Simulation summary

At the DFT (PBEsol) level, Pb3Ge7 [I-4m2] shows a mean atomic volume of 27.6 Å³ per atom. At the DFT (PBEsol) level, SrYF5 [C2/c] shows a mean atomic volume of 13.4 Å³ per atom. According to SG4, hexagonal TlY2RbSe4 [P-6m2] has a mean atomic volume of 28.6 Å³ per atom. According to PET-OMat-S (machine-learned potential), In2Si2O7 [P21/m] has a mean atomic volume of 12.3 Å³ per atom. In experiments on In2Si2O7 (C2/m), the volume is 11.89 Å³/atom (300 K, diffraction). According to DFT (PBEsol), orthorhombic TiNbSe4 [Cmmm] has a mean atomic volume of 22.3 Å³ per atom. According to DFT (r2SCAN), tetragonal Mn4WTi5 [P4/mmm] (4 GPa) has a mean atomic volume of 13.3 Å³ per atom. At the TPSS level, L12 Rh3V shows a mean atomic volume of 13.5 Å³ per atom. Experiment gives it a volume of 13.66 Å³/atom (diffraction). At the DFT (r2SCAN) level, trigonal Al2Ti6O [P-3m1] (9 GPa) shows a mean atomic volume of 14.2 Å³ per atom. According to hybrid DFT (HSE06), cubic MoZnBa2O6 [Fm-3m] has a mean atomic volume of 13.3 Å³ per atom. According to PET-OMat-S (machine-learned potential), β-FeBiO3 (remark: not the ground state) has a mean atomic volume of 12.4 Å³ per atom. Experimentally, FeBiO3 (R3c) has a volume of 12.48 Å³/atom (diffraction). According to PET-OMat-S (machine-learned potential), orthorhombic Al2PtPdY4 [Pmm2] has a mean atomic volume of 23.7 Å³ per atom. According to DFT (LDA), Cu2ZnSiS2Se2 [Fmm2] (at 8 GPa) has a mean atomic volume of 17.6 Å³ per atom. According to HSE12, tetragonal Al2Mn2Ba [I4/mmm] has a mean atomic volume of 25.6 Å³ per atom. According to DFT (r2SCAN), monoclinic Mg4HgSeTe4 [Cm] (4.5 GPa) has a mean atomic volume of 29.5 Å³ per atom. According to MACE-MPA-0 (machine-learned potential), tetragonal RhMn4Ta5 [P4/mmm] has a mean atomic volume of 14.7 Å³ per atom. According to DFT (r2SCAN), Pd2CoSn [F-43m] has a mean atomic volume of 15.5 Å³ per atom.